DFT results

MnMo4 (R-3m) by AM05 (remark: not the ground state) → atomic volume 14.4 Å3/atom
trigonal tungsten titanium vanadium carbide W₃TiV₂C₆ (P3m1) by r2SCAN → atomic volume 9.9 Å3/atom
TeO3 (R-3c), +1% uniaxial strain along [0001] by r2SCAN → atomic volume 11.6 Å3/atom [observed: unstrained TeO3 (R-3c): volume 11.35 Å³/atom (diffraction)]
rhombohedral HgIn₄P₄S (R3m) by SevenNet-0+D3(BJ) (machine-learned potential) → atomic volume 25.6 Å3/atom
NaGeCl3 (R3c), +2.25% biaxial strain in the (0001) plane by PBEsol → atomic volume 27.9 Å3/atom
monoclinic rubidium silver gold selenide RbAgAu₂Se₂ (C2/m) by PBEsol → atomic volume 28.6 Å3/atom
tetragonal LiMgBN₂ (I-4m2) by OFR2 → atomic volume 12.5 Å3/atom
orthorhombic intermetallic WRuCoIr (Pmmm) by r2SCAN → atomic volume 13.4 Å3/atom
PtPd (Pmmn) by PBEsol → atomic volume 14.8 Å3/atom
trigonal intermetallic Co₂Al₃ (P-3m1) by MACE-MPA-0 (machine-learned potential) → atomic volume 13.7 Å3/atom
AlB3As4 (Cm) by r2SCAN → atomic volume 15.9 Å3/atom
TaRh2B4 (Immm) by r2SCAN → atomic volume 9.5 Å3/atom
orthorhombic ordered YSc₀.₅In₀.₅N₂ (Cmmm), (001)-plane biaxial strain: +2.4% by TM → atomic volume 13.9 Å3/atom
tetragonal ordered Cd₀.₈Mg₀.₂S₀.₈Te₀.₂ (I-4m2) by PET-MAD-S 1.6 (machine-learned potential) → atomic volume 26.5 Å3/atom
tetragonal SrCuSbF (P4/nmm) by HSE06 → atomic volume 20.9 Å3/atom
rhombohedral sodium gallium indium bromide NaGaIn₂Br₆ (R-3) by HSE06 → atomic volume 31.9 Å3/atom
monoclinic ordered LiSn₀.₅Ge₀.₅Se₁.₅S₀.₅ (Cm), (100)-plane biaxial strain: -0.8% by BEEF-vdW → atomic volume 24.7 Å3/atom
monoclinic mercury zinc cadmium selenide HgZnCdSe₃ (Cc), uniaxial strain ε = -2% along [010] by PBEsol → atomic volume 26.1 Å3/atom
tetragonal LuSF (P4/nmm) by r²SCAN+SOC → atomic volume 15.3 Å3/atom [observed: LuSF (R-3m): volume 18.72 Å³/atom (diffraction)]
monoclinic intermetallic Sc₃HfZr₂Ni₆ (C2/m) by PET-MAD-S 1.6 (machine-learned potential) → atomic volume 15.9 Å3/atom
tetragonal intermetallic CoPt₈ (I4/mmm) by HISS (remark: doubtful) → atomic volume 14.9 Å3/atom
MgCdZn2Te4 (Amm2) by r²SCAN+D3(BJ) → atomic volume 30.9 Å3/atom
trigonal hafnium manganese oxide HfMn₂O₆ (P-31m) by HSE06 (remark: not the ground state) → atomic volume 10.2 Å3/atom
monoclinic aluminum selenide (Cc), (001)-plane biaxial strain: -2% by HSE06 → atomic volume 24.6 Å3/atom [observed: unstrained Al2Se3 (Cc): volume 24.63 Å³/atom (diffraction)]